Calculated properties

The (010) surface of BaCo2Ga5 (Immm) (10.3 Å film) was studied in r²SCAN (remark: doubtful), where its average DOS within approximately ±0.2 eV of the Fermi level equals 0.410 states/eV per atom.
CdIn2GeAs4 (I-42m) was studied in PBEsol, where its calculated gap between the highest occupied and lowest unoccupied levels equals 0.000 eV.
A neutral Cu vacancy in CaNiCuSi2 (I-4m2) (25-atom cell, from the pure elements) was studied in AM05 (remark: doubtful: it includes the strain energy of another functional's geometry), where its ΔEf equals 1.23 eV.
The point defect Cd_Cu (site 1 of 2) in copper selenophosphate (Pmn21) (1 of 12 replaced) was studied in LDA (remark: doubtful: it includes the strain energy of another functional's geometry), where its energy of substitution equals 0.14 eV.
Within r²SCAN, Sn2SiN4 (Imma) is found to have an electron effective mass m* of 0.18 m₀.
The point defect Hf_Bi in zircon-type bismuth vanadate (1 of 6 replaced) was studied in MGGAC, where its total spin moment ms of the cell equals 0.994 μ_B and its largest single-site spin moment (m_max) equals 0.432 μ_B.
HfPtAl (P31m) was studied in SCAN+rVV10, where its average DOS within approximately ±0.4 eV of the Fermi level equals 0.411 states/eV per atom.
MnPt2Cu6 (C2/m) was studied in HSEsol (remark: not the ground state), where its average DOS within approximately ±0.2 eV of the Fermi level equals 0.250 states/eV per atom, its spin polarisation in the vicinity of the Fermi level equals -5.12 % and its largest single-site spin moment (m_max) equals 4.248 μ_B.
Nb substituting for Ir in CrIr3 (Pm-3m) (16.7% Nb) was studied in LDA, where its average DOS within approximately ±0.4 eV of the Fermi level equals 0.914 states/eV per atom, its spin polarisation in the vicinity of the Fermi level equals 19.18 %, its total spin moment ms of the cell equals 1.41 μ_B and its largest single-site spin moment (m_max) equals 0.909 μ_B.
Sc8C2N3 (C2/m) was studied in mBEEF, where its calculated band gap equals 0.00 eV.
Within HSE06, a neutral Se vacancy (site 1 of 4) in WMoSe4 (R3m) (24-atom cell) is found to have a calculated largest Eg near the Fermi energy of 1.051 eV and a calculated gap between the highest occupied and lowest unoccupied levels of 1.051 eV. When Mo0.5W0.5Se2 (monolayer, P63/mmc) is measured, the optical gap is 1.65 eV (monolayer, 12 K, photoluminescence).
Hf2Ti4In2C(101) surface (I4/mmm) (14.7 Å thick) was studied in PBEsol, where its work function Φ equals 4.34 eV.